Computed values

Task: estimate the r²SCAN result for Ru2AuAl3 (P4/mmm).
Answer: resistivity at 300 K 6.6 μΩ cm

Q: What does GGA-PBEsol give for Ti2TaSi2 (P4/mbm)?
A: The resistivity at 300 K is 15.7 μΩ cm.

Q: What does r²SCAN give for YNi2Zn (R-3m)?
A: The resistivity at 300 K is 14.5 μΩ cm.

Task: estimate the GGA-PBEsol result for MgSrAu2Zn2 (P-3m1).
Answer: resistivity at 300 K 11.0 μΩ cm

Q: What does GGA-PBEsol give for YNi2P2 (P-3m1)?
A: The resistivity at 300 K is 16.8 μΩ cm.

Q: What does GGA-PBEsol give for ZrTaAl (Imma)?
A: The resistivity at 300 K is 56.5 μΩ cm.

Q: What does GGA-PBEsol give for TiAlB4 (P6/mmm) (2 + 2 superlattice)?
A: The resistivity at 300 K is 11.6 μΩ cm.

Task: estimate the r²SCAN result for Zn3Al5 (Cmmm).
Answer: resistivity at 300 K 4.1 μΩ cm

In experiments on WP (orthorhombic MnP-type (B31), Pnma), the resistivity is 40 μΩ cm (single crystal, 295 K, four-probe resistivity).
Task: estimate the GGA-PBEsol result for WP (P63/mmc) (started as NiAs type).
Answer: resistivity at 300 K 17.2 μΩ cm

Task: estimate the GGA-PBEsol result for Lu2CS (P63/mmc) (on the lattice of Sc2CS).
Answer: resistivity at 300 K 26.4 μΩ cm

Task: estimate the GGA-PBEsol result for NbVN2 (Pmm2) (1 + 1 superlattice) (remark: doubtful).
Answer: resistivity at 300 K 24.3 μΩ cm

Task: estimate the GGA-PBEsol result for Zr2TaIr (P42/mmc).
Answer: resistivity at 300 K 53.0 μΩ cm